Relaxed structures from a DFT study of Pd on C's site in Si2CN4 (Aea2)

They can include metastable forms and reference structures, such as a clean host or a free molecule. Learned potentials proposed many of the starting structures, and made any amorphous part.

A periodic cell (C11N48PdSi24, charge +2), relaxed in r2SCAN with forces of up to 0.39 eV/Å left:
84
Lattice="10.9346 0 0 5.4673 -6.963 -7.2743 5.4673 6.963 -7.2743" pbc="T T T"
C 16.378 0 -14.29
C 19.113 -0.035 -11.873
N 19.043 1.169 -11.864
N 19.186 -1.24 -11.833
N 13.76 -1.123 -11.82
C 13.686 0.084 -11.846
N 13.623 1.294 -11.82
Si 13.095 -4.179 -9.691
Si 10.394 -2.842 -9.673
Si 15.794 -2.786 -9.68
Si 16.991 2.675 -9.716
Si 11.414 2.8 -9.697
Si 14.234 3.992 -9.658
Si 8.739 4.14 -9.708
Si 7.602 -4.127 -9.627
N 17.019 1.013 -9.463
N 10.803 -1.233 -9.373
C 16.483 -0.066 -9.43
C 10.954 -0.035 -9.436
N 11.112 1.162 -9.438
N 15.965 -1.151 -9.338
N 11.584 -3.885 -8.938
N 17.052 -3.664 -8.904
N 14.325 -3.293 -8.915
N 8.882 -3.224 -8.907
N 7.453 3.335 -8.924
N 12.89 3.275 -8.913
N 15.62 3.342 -8.93
N 10.204 3.746 -8.92
N 15.678 5.72 -8.03
Si 15.752 4.005 -7.356
Si 14.111 -2.82 -7.262
Si 8.766 -2.7 -7.259
Si 7.646 2.947 -7.254
Si 10.392 4.153 -7.251
Si 11.417 -4.165 -7.233
Si 5.99 -3.922 -7.22
Si 13.062 2.801 -7.246
N 13.646 -1.22 -7.076
N 8.438 -1.053 -7.098
C 13.556 -0.02 -7.103
C 8.183 0.128 -7.066
N 13.458 1.181 -7.08
N 10.859 5.76 -7.05
N 7.928 1.305 -6.985
N 10.967 -5.76 -6.937
N 6.058 -5.598 -6.682
N 12.951 -3.842 -6.515
N 7.499 -3.577 -6.464
N 10.254 -3.115 -6.491
N 15.641 -3.081 -6.5
N 11.568 3.156 -6.478
N 6.155 3.422 -6.488
N 14.303 3.743 -6.486
N 8.865 3.886 -6.499
Si 13.126 -4.191 -4.845
Si 7.65 -4.075 -4.819
Si 4.896 -2.765 -4.818
Si 10.424 -2.795 -4.805
Si 11.415 2.808 -4.801
Si 5.969 2.885 -4.848
Si 14.15 4.113 -4.804
Si 8.703 4.216 -4.817
C 5.435 0.049 -4.666
N 5.594 1.244 -4.728
N 5.277 -1.142 -4.543
C 10.932 -0.006 -4.518
N 10.981 1.198 -4.512
N 10.881 -1.211 -4.424
N 11.59 -3.865 -4.1
N 6.12 -3.755 -4.086
N 3.382 -3.173 -4.094
N 8.85 -3.044 -4.068
N 7.503 3.168 -4.081
N 4.744 3.796 -4.07
N 10.22 3.834 -4.079
N 12.963 3.087 -4.047
N 3.084 -1.109 -2.262
N 8.096 1.025 -2.163
C 2.708 0.011 -2.132
C 8.545 -0.039 -1.912
N 2.191 1.114 -1.87
N 9.066 -1.198 -1.65
Pd 0.609 0.099 -0.664

A periodic cell (C11N48PdSi24, charge -1, net moment 1 μB), relaxed in HSE06:
84
Lattice="10.9346 0 0 5.4673 -6.963 -7.2743 5.4673 6.963 -7.2743" pbc="T T T"
C 16.397 0.029 -14.343
Pd 21.111 -0.085 -14.239
N 13.553 1.267 -11.96
N 13.801 -1.116 -11.862
C 13.674 0.076 -11.938
N 18.88 1.127 -11.826
C 19.074 -0.065 -11.707
N 19.248 -1.237 -11.54
Si 7.733 -4.027 -9.767
Si 10.473 -2.823 -9.75
Si 11.418 2.812 -9.771
Si 13.186 -4.167 -9.715
Si 15.886 -2.746 -9.714
N 10.893 1.204 -9.691
Si 16.95 2.871 -9.691
Si 14.158 4.09 -9.667
Si 8.742 4.219 -9.737
C 10.909 0.004 -9.628
N 10.92 -1.193 -9.533
N 16.063 -1.088 -9.423
C 16.383 0.066 -9.44
N 16.688 1.224 -9.398
N 11.683 -3.784 -8.951
N 17.178 -3.609 -8.983
N 14.411 -3.234 -8.951
N 8.976 -3.13 -8.958
N 12.939 3.056 -8.981
N 7.511 3.301 -8.958
N 10.247 3.816 -8.977
N 15.674 3.742 -8.913
N 12.737 0.819 -7.358
Si 11.489 -4.137 -7.276
Si 6.102 -3.995 -7.313
Si 14.219 -2.894 -7.278
Si 8.839 -2.712 -7.304
Si 12.965 2.507 -7.325
Si 7.711 2.902 -7.301
Si 10.418 4.18 -7.3
C 13.286 -0.232 -7.18
Si 15.664 3.738 -7.186
N 8.555 -1.064 -7.089
C 8.384 0.12 -7.127
N 8.233 1.306 -7.121
N 10.866 5.795 -7.054
N 10.99 -5.736 -7.037
N 5.841 -5.632 -7.015
N 13.803 -1.292 -6.965
N 13.024 -3.89 -6.526
N 7.582 -3.58 -6.53
N 10.327 -3.104 -6.517
N 15.748 -3.136 -6.545
N 14.331 2.938 -6.455
N 6.199 3.103 -6.53
N 11.573 3.171 -6.541
N 8.887 3.908 -6.543
N 15.193 5.134 -6.341
Si 14.331 4.187 -5.036
Si 7.706 -4.058 -4.889
Si 4.931 -2.798 -4.873
Si 8.751 4.228 -4.857
Si 13.143 -4.209 -4.831
Si 10.438 -2.753 -4.831
Si 6.073 2.788 -4.841
Si 11.503 2.895 -4.841
N 5.203 -1.162 -4.588
N 10.787 -1.118 -4.556
C 5.529 -0.011 -4.598
C 10.937 0.076 -4.57
N 5.869 1.135 -4.551
N 11.082 1.265 -4.527
N 6.19 -3.709 -4.138
N 11.639 -3.741 -4.09
N 3.435 -3.212 -4.117
N 8.921 -3.136 -4.082
N 7.58 3.206 -4.105
N 13.016 3.262 -4.15
N 4.817 3.676 -4.098
N 10.275 3.888 -4.12
N 2.955 -1.097 -2.257
C 2.762 0.092 -2.26
C 8.158 -0.051 -2.203
N 8.06 1.145 -2.211
N 2.572 1.274 -2.22
N 8.252 -1.248 -2.135

A periodic cell (C11N48PdSi24, charge -1, net moment 1 μB), relaxed in HSE06:
84
Lattice="10.9346 0 0 5.4673 -6.963 -7.2743 5.4673 6.963 -7.2743" pbc="T T T"
C 16.403 -0.024 -14.338
Pd 11.19 0.206 -14.041
N 19.226 -1.284 -11.956
C 19.109 -0.092 -11.927
N 13.912 -1.128 -11.761
C 13.8 0.076 -11.781
N 18.98 1.099 -11.842
N 13.728 1.271 -11.723
Si 10.444 -2.809 -9.759
Si 14.131 4.043 -9.76
Si 13.126 -4.214 -9.729
Si 15.857 -2.895 -9.675
Si 16.91 2.718 -9.712
Si 11.388 2.847 -9.735
Si 8.664 4.162 -9.703
Si 7.703 -4.124 -9.643
N 10.935 -1.195 -9.641
C 10.948 0.007 -9.624
N 10.966 1.205 -9.569
N 16.183 -1.264 -9.377
C 16.451 -0.097 -9.425
N 16.741 1.064 -9.41
N 11.622 -3.81 -8.969
N 8.923 -3.073 -8.981
N 15.602 3.551 -8.983
N 17.109 -3.801 -8.893
N 14.353 -3.293 -8.945
N 12.888 3.141 -8.949
N 7.447 3.217 -8.943
N 10.17 3.787 -8.934
Si 11.456 -4.179 -7.291
Si 14.143 -2.889 -7.29
Si 8.906 -2.558 -7.328
N 8.998 -0.867 -7.291
Si 13.016 2.713 -7.295
Si 7.643 2.907 -7.265
Si 15.74 3.953 -7.323
Si 10.371 4.148 -7.261
Si 6.139 -3.812 -7.168
N 15.951 5.618 -7.225
N 10.994 -5.791 -7.062
N 13.577 -1.311 -7.108
C 13.449 -0.122 -7.128
C 8.517 0.218 -7.135
N 13.296 1.064 -7.106
N 10.882 5.74 -7.019
N 8.073 1.312 -6.938
N 12.991 -3.926 -6.535
N 10.313 -3.157 -6.533
N 7.575 -3.149 -6.505
N 15.667 -3.044 -6.525
N 11.533 3.11 -6.504
N 6.114 3.152 -6.537
N 14.278 3.559 -6.506
N 8.837 3.906 -6.511
N 6.418 -5.167 -6.163
Si 7.538 -4.181 -5.02
Si 6 2.812 -4.865
Si 14.151 4.043 -4.866
Si 13.114 -4.243 -4.847
Si 10.368 -2.89 -4.828
Si 4.851 -2.767 -4.825
Si 11.422 2.744 -4.82
Si 8.722 4.213 -4.815
C 10.936 -0.082 -4.56
C 5.385 0.029 -4.582
N 11.049 1.116 -4.559
N 5.723 1.176 -4.588
N 10.83 -1.275 -4.509
N 5.034 -1.113 -4.523
N 11.585 -3.906 -4.114
N 6.128 -3.632 -4.075
N 3.353 -3.222 -4.093
N 8.835 -3.206 -4.149
N 12.94 3.113 -4.062
N 7.493 3.221 -4.107
N 4.744 3.724 -4.129
N 10.224 3.736 -4.079
N 7.982 1.103 -2.266
N 8.352 -1.268 -2.185
N 2.838 -1.16 -2.211
C 8.173 -0.086 -2.244
C 2.762 0.036 -2.171
N 2.709 1.235 -2.092

A periodic cell (C11N48PdSi24, charge +2), relaxed in DD-RSH-CAM:
84
Lattice="10.9346 0 0 5.4673 -6.963 -7.2743 5.4673 6.963 -7.2743" pbc="T T T"
C 16.383 0.011 -14.304
N 19.284 -1.204 -11.907
N 13.782 -1.128 -11.854
C 19.147 -0.017 -11.913
C 13.65 0.059 -11.89
N 13.524 1.248 -11.888
N 19.011 1.166 -11.892
Si 13.105 -4.123 -9.671
Si 10.4 -2.821 -9.658
Si 15.82 -2.784 -9.658
Si 17.008 2.697 -9.701
Si 11.417 2.803 -9.683
Si 8.75 4.155 -9.683
Si 7.632 -4.097 -9.617
Si 14.228 3.95 -9.632
C 10.944 -0.018 -9.47
C 16.463 -0.048 -9.464
N 16.948 1.039 -9.492
N 11.112 1.163 -9.472
N 10.784 -1.2 -9.423
N 15.987 -1.137 -9.396
N 11.612 -3.832 -8.908
N 17.089 -3.641 -8.887
N 14.353 -3.293 -8.891
N 8.906 -3.206 -8.883
N 12.902 3.226 -8.886
N 7.474 3.323 -8.904
N 15.653 3.401 -8.913
N 10.216 3.757 -8.898
N 15.496 5.744 -7.941
Si 15.738 3.976 -7.322
Si 11.433 -4.146 -7.21
Si 6.01 -3.968 -7.212
Si 14.151 -2.825 -7.238
Si 8.757 -2.711 -7.231
Si 13.052 2.77 -7.219
Si 7.654 2.917 -7.24
Si 10.392 4.162 -7.231
N 13.718 -1.213 -7.078
N 8.461 -1.054 -7.081
C 13.562 -0.036 -7.088
C 8.195 0.109 -7.067
N 13.396 1.144 -7.059
N 10.796 5.789 -7.054
N 11.042 -5.768 -6.981
N 7.928 1.272 -7.012
N 5.744 -5.668 -6.854
N 12.958 -3.802 -6.488
N 7.505 -3.603 -6.454
N 10.245 -3.136 -6.459
N 15.666 -3.112 -6.473
N 11.582 3.19 -6.451
N 6.15 3.389 -6.475
N 14.313 3.679 -6.458
N 8.877 3.842 -6.474
Si 13.147 -4.173 -4.828
Si 7.65 -4.086 -4.817
Si 4.917 -2.765 -4.805
Si 10.425 -2.799 -4.784
Si 11.423 2.823 -4.783
Si 5.972 2.865 -4.826
Si 14.165 4.121 -4.793
Si 8.711 4.208 -4.804
C 5.451 0.044 -4.652
N 5.641 1.221 -4.692
N 5.265 -1.13 -4.56
C 10.924 0.005 -4.543
N 11.045 1.188 -4.547
N 10.8 -1.182 -4.443
N 11.628 -3.814 -4.071
N 6.143 -3.729 -4.059
N 3.412 -3.179 -4.065
N 7.496 3.19 -4.056
N 8.875 -3.113 -4.032
N 12.952 3.156 -4.025
N 4.744 3.765 -4.045
N 10.209 3.799 -4.046
N 3.069 -1.084 -2.253
C 2.734 0.037 -2.142
N 8.113 1.01 -2.134
C 8.529 -0.039 -1.892
N 2.24 1.148 -1.93
N 8.999 -1.228 -1.592
Pd 11.493 0.112 -1.057

A periodic cell (C11N48PdSi24, net moment 2 μB), relaxed in DD-RSH-CAM with forces of up to 0.11 eV/Å left:
84
Lattice="10.9346 0 0 5.4673 -6.963 -7.2743 5.4673 6.963 -7.2743" pbc="T T T"
C 16.394 -0.004 -14.349
N 13.854 -1.171 -11.893
N 19.287 -1.203 -11.864
C 13.654 0.003 -11.928
C 19.121 -0.023 -11.902
N 13.465 1.18 -11.924
N 18.928 1.154 -11.88
Si 7.638 -4.108 -9.677
Si 13.148 -4.149 -9.68
Si 10.411 -2.834 -9.691
Si 15.844 -2.77 -9.697
Si 11.468 2.802 -9.689
Si 16.934 2.836 -9.682
Si 8.75 4.116 -9.694
Si 14.198 4.145 -9.676
N 10.71 -1.185 -9.468
N 16.097 -1.116 -9.505
C 10.922 -0.013 -9.495
C 16.384 0.037 -9.492
N 11.13 1.162 -9.475
N 16.671 1.192 -9.438
N 11.642 -3.763 -8.922
N 17.114 -3.631 -8.931
N 8.919 -3.254 -8.921
N 14.363 -3.193 -8.922
N 12.962 3.198 -8.928
N 7.494 3.259 -8.914
N 10.236 3.749 -8.924
N 15.695 3.747 -8.924
N 16.26 -5.649 -7.311
Si 11.469 -4.152 -7.258
Si 5.969 -4.056 -7.27
Si 8.737 -2.83 -7.261
Si 14.181 -2.808 -7.255
Si 7.68 2.801 -7.26
Si 13.129 2.815 -7.26
Si 10.4 4.14 -7.253
Si 15.887 4.115 -7.236
N 11.115 -5.791 -7.052
N 8.398 -1.188 -7.076
N 13.766 -1.185 -7.05
C 8.248 -0.007 -7.115
C 13.616 -0.004 -7.07
N 8.106 1.176 -7.119
N 10.723 5.785 -7.064
N 13.456 1.176 -7.045
N 5.416 5.688 -6.779
N 12.97 -3.775 -6.499
N 7.491 -3.739 -6.498
N 10.236 -3.212 -6.497
N 15.697 -3.103 -6.49
N 6.168 3.101 -6.503
N 11.628 3.205 -6.496
N 14.361 3.735 -6.501
N 8.892 3.766 -6.503
Si 13.134 -4.172 -4.838
Si 7.662 -4.14 -4.837
Si 4.93 -2.802 -4.82
Si 10.4 -2.822 -4.831
Si 6.012 2.802 -4.824
Si 11.461 2.817 -4.831
Si 14.213 4.138 -4.841
Si 8.727 4.154 -4.837
N 10.733 -1.176 -4.618
C 5.472 -0.002 -4.561
C 10.917 0.001 -4.639
N 11.107 1.178 -4.613
N 5.256 -1.173 -4.536
N 5.679 1.17 -4.527
N 6.157 -3.762 -4.079
N 11.637 -3.757 -4.076
N 3.427 -3.22 -4.074
N 8.896 -3.203 -4.074
N 7.511 3.205 -4.072
N 12.984 3.161 -4.079
N 4.773 3.739 -4.076
N 10.236 3.776 -4.082
N 2.985 -1.144 -2.254
N 8.401 -1.178 -2.171
C 2.703 0.009 -2.222
C 8.213 0 -2.2
N 8.012 1.173 -2.204
N 2.293 1.14 -2.042
Pd 0.961 -0.101 -0.639

A periodic cell (C11N48PdSi24, charge -1, net moment 1 μB), relaxed in DD-RSH-CAM with forces of up to 0.17 eV/Å left:
84
Lattice="10.9346 0 0 5.4673 -6.963 -7.2743 5.4673 6.963 -7.2743" pbc="T T T"
C 16.406 0.019 -14.355
Pd 10.645 -0.165 -14.016
C 13.691 0.081 -11.952
N 13.541 1.263 -11.972
N 13.855 -1.1 -11.882
N 19.115 -1.241 -11.772
C 19.021 -0.056 -11.828
N 18.882 1.139 -11.812
Si 11.422 2.816 -9.751
Si 13.208 -4.158 -9.689
Si 7.732 -4.046 -9.744
Si 10.478 -2.843 -9.724
Si 15.897 -2.729 -9.706
Si 16.952 2.874 -9.675
Si 8.732 4.213 -9.711
N 10.857 -1.192 -9.573
C 10.92 -0.002 -9.624
N 10.978 1.19 -9.642
Si 14.175 4.117 -9.64
N 16.058 -1.067 -9.461
C 16.37 0.08 -9.467
N 16.664 1.233 -9.421
N 17.21 -3.53 -8.963
N 12.928 3.113 -8.965
N 10.23 3.791 -8.953
N 11.71 -3.76 -8.921
N 8.992 -3.174 -8.931
N 14.432 -3.227 -8.928
N 7.504 3.293 -8.926
N 15.683 3.735 -8.878
Si 11.509 -4.144 -7.257
Si 6.117 -3.912 -7.301
Si 14.227 -2.878 -7.26
Si 8.856 -2.729 -7.285
N 12.893 0.899 -7.306
Si 12.953 2.583 -7.321
Si 7.719 2.861 -7.28
Si 10.397 4.173 -7.282
N 5.858 -5.553 -7.162
C 13.362 -0.184 -7.169
C 8.417 0.097 -7.15
Si 15.728 3.755 -7.16
N 8.604 -1.076 -7.127
N 8.252 1.273 -7.139
N 10.812 5.798 -7.077
N 11.061 -5.758 -7.045
N 13.8 -1.275 -6.999
N 13.027 -3.855 -6.497
N 7.584 -3.541 -6.488
N 10.324 -3.149 -6.488
N 15.75 -3.103 -6.519
N 6.202 3.02 -6.504
N 11.559 3.181 -6.519
N 14.275 3.167 -6.49
N 8.879 3.875 -6.516
N 15.48 5.119 -6.171
Si 14.34 4.18 -5.005
Si 7.709 -4.055 -4.859
Si 13.154 -4.193 -4.813
Si 4.933 -2.793 -4.847
Si 10.442 -2.757 -4.813
Si 6.085 2.764 -4.803
Si 11.51 2.885 -4.822
Si 8.758 4.228 -4.839
N 5.207 -1.16 -4.564
N 10.779 -1.117 -4.591
C 5.54 -0.019 -4.559
C 10.941 0.068 -4.593
N 11.096 1.248 -4.553
N 5.883 1.117 -4.504
N 6.19 -3.705 -4.115
N 11.657 -3.719 -4.065
N 3.447 -3.218 -4.085
N 7.574 3.234 -4.072
N 13.03 3.235 -4.126
N 4.81 3.634 -4.062
N 10.275 3.862 -4.097
N 8.936 -3.152 -4.048
N 2.95 -1.102 -2.26
C 8.202 -0.029 -2.185
C 2.74 0.078 -2.247
N 8.072 1.156 -2.218
N 2.542 1.25 -2.205
N 8.312 -1.217 -2.119

A periodic cell (C11N48PdSi24, charge -2, net moment 2 μB), relaxed in DD-RSH-CAM with forces of up to 0.20 eV/Å left:
84
Lattice="10.9346 0 0 5.4673 -6.963 -7.2743 5.4673 6.963 -7.2743" pbc="T T T"
C 16.399 0.02 -14.362
Pd 21.385 -0.187 -14.037
C 13.679 0.081 -11.967
N 13.535 1.264 -11.974
N 13.847 -1.1 -11.906
N 18.857 1.147 -11.789
C 19.09 -0.037 -11.677
N 19.284 -1.193 -11.505
Si 7.727 -4.013 -9.767
Si 11.421 2.818 -9.758
Si 13.186 -4.167 -9.706
Si 10.469 -2.822 -9.74
Si 15.89 -2.747 -9.709
N 10.93 1.199 -9.703
Si 16.938 2.875 -9.677
Si 14.161 4.097 -9.655
Si 8.733 4.226 -9.723
C 10.91 0.007 -9.641
N 10.889 -1.182 -9.545
N 16.049 -1.078 -9.472
C 16.381 0.066 -9.479
N 16.698 1.214 -9.439
N 17.197 -3.562 -8.969
N 12.929 3.086 -8.965
N 10.23 3.797 -8.961
N 11.694 -3.758 -8.93
N 8.984 -3.155 -8.942
N 14.42 -3.247 -8.943
N 7.497 3.314 -8.943
N 15.652 3.704 -8.896
N 12.699 0.803 -7.403
Si 11.497 -4.138 -7.264
Si 6.091 -3.983 -7.3
Si 14.217 -2.892 -7.273
Si 8.838 -2.713 -7.297
Si 12.984 2.488 -7.316
Si 7.689 2.899 -7.29
Si 10.416 4.165 -7.29
C 13.252 -0.238 -7.231
C 8.384 0.118 -7.157
N 8.191 1.29 -7.153
Si 15.61 3.71 -7.156
N 11.041 -5.755 -7.064
N 5.84 -5.587 -7.057
N 8.598 -1.052 -7.127
N 10.809 5.799 -7.073
N 13.77 -1.29 -7.032
N 13.014 -3.86 -6.501
N 7.572 -3.535 -6.51
N 10.313 -3.135 -6.5
N 15.739 -3.1 -6.531
N 6.192 3.109 -6.513
N 11.589 3.179 -6.531
N 8.893 3.867 -6.526
N 14.358 2.787 -6.435
N 15.085 5.075 -6.353
Si 14.334 4.201 -5.049
Si 7.696 -4.054 -4.886
Si 4.929 -2.783 -4.862
Si 8.745 4.225 -4.853
Si 13.146 -4.203 -4.813
Si 10.432 -2.758 -4.821
Si 6.058 2.795 -4.833
Si 11.505 2.899 -4.837
N 5.204 -1.146 -4.585
N 10.757 -1.109 -4.601
C 5.53 -0.001 -4.594
C 10.942 0.073 -4.607
N 11.121 1.25 -4.571
N 5.874 1.135 -4.55
N 6.191 -3.687 -4.119
N 11.647 -3.71 -4.069
N 3.437 -3.203 -4.099
N 8.926 -3.16 -4.07
N 7.561 3.234 -4.089
N 13.001 3.303 -4.143
N 4.804 3.661 -4.073
N 10.257 3.859 -4.108
N 2.963 -1.082 -2.266
C 2.754 0.099 -2.28
N 2.559 1.273 -2.269
N 8.277 -1.229 -2.199
C 8.165 -0.043 -2.228
N 8.026 1.144 -2.238

A periodic cell (C11N48PdSi24, net moment 2 μB), relaxed in DD-RSH-CAM:
84
Lattice="10.9346 0 0 5.4673 -6.963 -7.2743 5.4673 6.963 -7.2743" pbc="T T T"
C 16.407 0.003 -14.347
N 13.873 -1.156 -11.88
N 19.341 -1.179 -11.918
C 13.683 0.022 -11.903
C 19.149 -0.002 -11.928
N 13.521 1.202 -11.865
N 18.945 1.171 -11.898
Si 7.672 -4.144 -9.677
Si 13.122 -4.114 -9.694
Si 10.401 -2.804 -9.69
Si 15.875 -2.836 -9.681
Si 11.458 2.832 -9.69
Si 16.959 2.772 -9.698
Si 8.721 4.149 -9.681
Si 14.23 4.109 -9.677
N 10.739 -1.163 -9.477
C 10.946 0.011 -9.495
C 16.421 -0.036 -9.493
N 16.7 1.12 -9.502
N 11.157 1.184 -9.465
N 16.143 -1.192 -9.442
N 11.635 -3.748 -8.924
N 17.112 -3.746 -8.923
N 14.377 -3.253 -8.915
N 8.909 -3.201 -8.927
N 7.505 3.195 -8.922
N 12.95 3.254 -8.922
N 15.69 3.635 -8.932
N 10.226 3.762 -8.923
Si 11.47 -4.141 -7.255
Si 8.74 -2.816 -7.26
Si 14.19 -2.799 -7.26
Si 7.686 2.807 -7.255
Si 13.132 2.831 -7.261
Si 15.899 4.058 -7.271
Si 10.399 4.151 -7.259
N 5.607 5.652 -7.313
Si 5.979 -4.117 -7.236
N 11.143 -5.785 -7.062
N 13.769 -1.174 -7.11
C 8.252 0.003 -7.068
C 13.622 0.008 -7.112
N 13.468 1.188 -7.078
N 10.752 5.79 -7.051
N 8.417 -1.176 -7.042
N 8.098 1.183 -7.05
N 5.515 -5.688 -6.775
N 12.978 -3.765 -6.504
N 7.507 -3.739 -6.503
N 10.242 -3.206 -6.498
N 15.7 -3.103 -6.502
N 6.169 3.099 -6.491
N 11.633 3.212 -6.498
N 14.378 3.741 -6.499
N 8.898 3.774 -6.499
Si 13.141 -4.153 -4.838
Si 7.659 -4.139 -4.843
Si 4.926 -2.805 -4.823
Si 10.408 -2.817 -4.832
Si 6.003 2.8 -4.819
Si 11.469 2.821 -4.833
Si 14.206 4.141 -4.838
Si 8.736 4.171 -4.839
N 10.761 -1.178 -4.614
C 5.465 0.001 -4.559
C 10.95 -0.001 -4.638
N 11.133 1.177 -4.617
N 5.257 -1.17 -4.534
N 5.684 1.171 -4.525
N 11.633 -3.774 -4.083
N 6.167 -3.739 -4.073
N 3.425 -3.206 -4.073
N 8.886 -3.162 -4.079
N 7.507 3.219 -4.076
N 12.972 3.204 -4.075
N 4.776 3.763 -4.08
N 10.233 3.758 -4.076
N 7.958 1.147 -2.251
N 2.925 -1.173 -2.205
C 2.721 0 -2.201
C 8.233 -0.007 -2.223
N 2.531 1.178 -2.172
N 8.637 -1.14 -2.046
Pd 9.969 0.1 -0.638
